Calculated properties

PW91 run on LuCaNa3Se4 (P-43m, cubic), Na_Ca⁰, 36 atoms/cell finished: calculated largest spacing between adjacent energy levels near the Fermi level = 2.445 eV, calculated ε(lowest unoccupied) − ε(highest occupied) = 0.000 eV
HSE06@PBE run on AlGa2N3 (P3m1, trigonal), P_N (site 1 of 6), sublattice concentration 1/24 finished: calculated largest spacing between adjacent energy levels near the Fermi level = 2.808 eV, calculated ε(lowest unoccupied) − ε(highest occupied) = 2.808 eV; vs measured: AlGa2N3 (alloy, P63mc): band gap 4.09 eV (film, photoluminescence peak)
HSEsol run on beta-Sn3N4 finished: calculated largest spacing between adjacent energy levels near the Fermi level = 1.034 eV, calculated ε(lowest unoccupied) − ε(highest occupied) = 1.034 eV; vs measured: Sn3N4 (γ, spinel, Fd-3m): band gap 1.6 eV (direct, approximate)
HSE06 run on Ti2ZrHfO8 (Cm, monoclinic) finished: calculated largest spacing between adjacent energy levels near the Fermi level = 4.355 eV, calculated ε(lowest unoccupied) − ε(highest occupied) = 4.355 eV
PBE run on Li2PbTa2O7 (I4/mmm), Zn substituting for Li, 1 in 4 finished: calculated largest spacing between adjacent energy levels near the Fermi level = 2.544 eV, calculated ε(lowest unoccupied) − ε(highest occupied) = 0.000 eV
PBEsol0 run on Al6PAs3Sb2 (P1) finished: calculated largest spacing between adjacent energy levels near the Fermi level = 1.973 eV, calculated ε(lowest unoccupied) − ε(highest occupied) = 1.973 eV
PBE0@PBE run on pyrargyrite (Ag3SbS3) finished: calculated largest spacing between adjacent energy levels near the Fermi level = 1.858 eV, calculated ε(lowest unoccupied) − ε(highest occupied) = 1.858 eV; vs measured: band gap 1.8 eV (pyrargyrite)
HSEsol run on Zn7HgS6Te2 (P3m1, trigonal), v_S⁰ (site 3 of 6), 48 atoms/cell finished: calculated largest spacing between adjacent energy levels near the Fermi level = 0.493 eV, calculated ε(lowest unoccupied) − ε(highest occupied) = 0.493 eV
HSE06@PBE run on Li2TaNbO6 (R3), neutral Ta-on-Nb antisite, 40-atom cell finished: calculated largest spacing between adjacent energy levels near the Fermi level = 5.495 eV, calculated ε(lowest unoccupied) − ε(highest occupied) = 5.495 eV
RPBE run on TeSe5 (P1) finished: calculated largest spacing between adjacent energy levels near the Fermi level = 0.819 eV, calculated ε(lowest unoccupied) − ε(highest occupied) = 0.819 eV
HSE06@PBE run on Mg2Zr3O8 (P63mc) finished: calculated largest spacing between adjacent energy levels near the Fermi level = 6.008 eV, calculated ε(lowest unoccupied) − ε(highest occupied) = 6.008 eV
HSE06@PBE run on SnO2 (Cmmm, orthorhombic), -2.4% biaxial strain in the (110) plane finished: calculated largest spacing between adjacent energy levels near the Fermi level = 2.857 eV, calculated ε(lowest unoccupied) − ε(highest occupied) = 2.857 eV; vs measured: unstrained SnO2 (rutile, P42/mnm): band gap 3.7 eV (0 K)